DFT results

crystal; symmetry; system; functional; remark; result; experimental value
Nb2Ru3Al; P4/mmm; (110) surface, 4.4 Å film; MS0; -; work function 4.57 eV; -
GeSi7; P-4m2; neutral Ge vacancy, 64-atom cell; DD-RSH-CAM; doubtful; "theoretical widest gap in the density of states around EF 0.238 eV; theoretical ε(lowest unoccupied) − ε(highest occupied) 0.238 eV; total magnetic moment per cell 0.000 μB"; -
TaWMo2; -; film with its surfaces parallel to the (010) planes, ca. 9 Å thick, in the ordered crystal's own setting; DFT (LDA); -; electronic density of states near the Fermi level (within about 0.2 eV) 0.696 states/eV per atom; -
monoclinic Na3FeF6; -; zinc on the iron site, sublattice concentration 1/4; DFT (r2SCAN); -; theoretical ε(lowest unoccupied) − ε(highest occupied) 0.000 eV; -
ScNi2Al3; P63/mmc; neutral antisite aluminum on the nickel sublattice, 48-atom supercell, referenced to the pure elements; DFT (PBEsol); -; formation enthalpy 1.08 eV; -
Mn3Ga; -; film with its surfaces parallel to the (10-10) planes, thickness ≈ 9 Å; PBEsol+DMFT; not the ground state; "maximum long-time d-shell magnetic moment in the paramagnetic phase 2.617 μB; max. d-shell μ_inst 3.079 μB"; -
ordered InCuHfSe0.5S2.5; Pm; -; DFT (r2SCAN); -; "average distance d_avg from Se to the 3 nearest atoms 2.720 angstrom; average distance d_avg from S to the 3 nearest atoms 2.448 angstrom"; -
CaPdAu; C2/m; Cu substituting for Au, 1 in 12; optB88-vdW; -; electronic density of states near the Fermi level (within about 0.4 eV) 0.367 states/eV per atom; -
zinc-blende BeSe; F-43m; Bi substituting for Be, 1 in 27; OFR2; doubtful; "total magnetic moment per cell 0.250 μB; highest spin magnetic moment among all atomic sites 0.064 μB"; -
Si4PN3; C2/m; -; DFT (PBEsol); -; mean atomic volume 14.2 A^3/atom; -
Hf2ZrNbS8; P3m1; chlorine on the sulfur site (site 1 of 8), sublattice concentration 1/32; r2SCAN+D3(BJ); -; "length of lattice vector a 3.573 angstrom; cell parameter along the c axis 23.47 angstrom; mean dopant-site bond length (CN = 3) 2.638 angstrom; change in average atomic volume -0.232 %"; -
LaIrZn; Imma; -; DFT (r2SCAN); -; bulk elastic modulus 117 GPa; -
In2Se5; I4/m; -; DFT (PBEsol); -; Debye temperature from elastic wave velocities 190.1 K; -
LaSO; Cmce; -; DFT (PBEsol); -; mean atomic volume 18.8 A^3/atom; volume = 19.43 Å³/atom (diffraction)
Sc3Ru2Ir; P-3m1; -; hybrid DFT (HSE06); doubtful: it includes the strain energy of another functional's geometry; E_f -0.92 eV/atom; -
Hg4TeSO8; P2; sheet, 2 layers; HSE06@PBE; doubtful; conduction band minimum below the vacuum level 5.93 eV; -